First-principles data

Calculations on SrMgBi2 (I4/mmm, No. 139) with r²SCAN yield a volumetric mass density of 6.84 g/cm3, a formation energy with respect to competing phases of 18 meV atom⁻¹, an atomisation energy per atom of 2.74 eV/atom and a N(E_F) of 0.21 per eV per atom.

Calculations on Ti2VAu (P42/mmc) with DFT-LDA yield a net magnetization of 0.00 μ_B/atom.

With a learned potential, at 300 K with vibrations, on a structure that the potential relaxed and DFT didn't, we obtain for Y3Si (Pnma, No. 62) a finite-temperature volume V at 300 K (MLIP, vibrations included) of 27.69 A^3/atom.

With r²SCAN, we obtain for LiOsPt2 (P-6m2, No. 187) a net magnetization of 0.00 μ_B/atom.

Calculations on LiSrGe2 (Pnma) with r2SCAN+rVV10, from the Fermi surface yield an average plasma frequency ω_p of 2.67 eV.

Calculations on HfBr2 (hafnium dibromide) (P-3m1, No. 164) (wavelength: 633, thickness: 10) with r²SCAN yield a solar absorptance α_s (flat surface) of 51 %, a VLT of a 10 nm film of 85 % and a width of the photon-energy interval showing hyperbolic behaviour of 1.32 eV.

Calculations on ScMgIrPt (F-43m, No. 216) with r²SCAN yield a net magnetization of 0.00 μ_B/atom.

Calculations on KAu3Te2 (P-3m1) with r2SCAN+rVV10 yield a theoretical Kane energy parameter of the lowest vertical band-to-band transition of 2.42 eV.

Calculations on MgH2 (magnesium hydride) (P-3m1, No. 164) with HSE06, on the structure from r2SCAN yield a high-frequency dielectric constant (HSE06) of 3.08.

With r²SCAN, we obtain for NbCoP2 (P6_3/mmc, No. 194) a volumetric mass density of 6.43 g/cm3, a formation energy with respect to competing phases of 26 meV atom⁻¹, an atomisation energy per atom of 5.26 eV/atom and a N(E_F) of 0.41 per eV per atom.

Calculations on AuSn2Sb7 (R3m) with GGA-PBEsol yield a volume per atom of 27.1 A^3/atom.

Calculations on Th2Se5 (Pbcn, No. 60) with r2SCAN, of the electrons alone, at long wavelengths yield a n of 4.371 and an optical birefringence of 1.867.

Calculations on CsMnBr3 (P63/mmc) with r2SCAN+U+rVV10 yield a volumetric mass density of 4.42 g/cm3 and a formation energy with respect to competing phases of -33 meV atom⁻¹. Experimentally, it has a density of 4.34 g/cm³ (CsNiCl3 type, X-ray density).

With r2SCAN+rVV10, we obtain for H5O2F (P2_1, No. 4) a ΔE_f of -1.23 eV/atom.

With anisotropic Eliashberg theory in r2SCAN, we obtain for Ra7BaPt (I4mm) a T_c (anisotropic Eliashberg, r2SCAN) of 0.0 K.

With r2SCAN+rVV10, from the optical spectrum, we obtain for ThSbTe (P4/nmm) a free-carrier plasma energy of 4.22 eV.

With r²SCAN, we obtain for LaYAg2 (Fm-3m, No. 225) a net magnetization of 0.00 μ_B/atom.

Calculations on KNaRhH5 (Cm, No. 8) with r²SCAN yield a ΔE_f of -0.33 eV/atom.

Calculations on BeCN2 (Cm, No. 8) with a calculation of effective masses (r2SCAN on HSE06's structure, without spin-orbit coupling) yield a VB1–VB2 splitting at the VBM of 1.84 eV, a minimum vertical separation between the two lowest conduction bands near the CBM (r2SCAN) of 4.14 eV and a closest approach in energy of the top valence band to the next lower band around the VBM of 1.71 eV.

With r²SCAN, we obtain for NaGe2N3 (Cmc2_1, No. 36) a net magnetization of 0.00 μ_B/atom.

Calculations on ScOF (scandium oxyfluoride) (I4_1md, No. 109) with r²SCAN yield a volume per atom of 13.9 A^3/atom. As measured, ScOF (P21/c) has a volume of 11.46 Å³/atom (diffraction).

With HSE, we obtain for Hg2Nb2O7 (Ima2) a theoretical E_gap of 2.08 eV. When Hg2Nb2O7 (Fd-3m) is measured, the band gap is 1.8 eV (n-type electrode).

With HSE, we obtain for BaO (P63/mmc) a theoretical direct gap E_g^dir of 3.51 eV and a volumetric mass density of 5.16 g/cm3. As measured, BaO (NaCl type, Fm-3m) has a smallest direct gap of 3.98 eV (single crystal, 2 K, direct gap at X point). As measured, BaO (cubic, Fm-3m) has a density of 5.992 g/cm³ (single crystal, 298 K).

With r2SCAN+rVV10, we obtain for PaSiTe (I4/mmm, No. 139) a net magnetization of 0.00 μ_B/atom.